{"formula": "In4P3N", "sg": "P-43m", "xc": "DFT (PBE)", "volume [Å³ per atom]": 23.5}
{"formula": "Zr3CN2", "sg": "Immm", "xc": "PET-OMat-S (machine-learned potential)", "volume [Å³ per atom]": 12.4}
{"formula": "Na3AsSe4", "sg": "P-421c", "xc": "PET-OMAD-S (machine-learned potential)", "volume [Å³ per atom]": 24.3}
{"formula": "rhombohedral BaTiO3", "experimental value": "volume 12.84 Å³/atom (diffraction)", "xc": "PET-OMat-S+D3(BJ) (machine-learned potential)", "volume [Å³ per atom]": 13.1}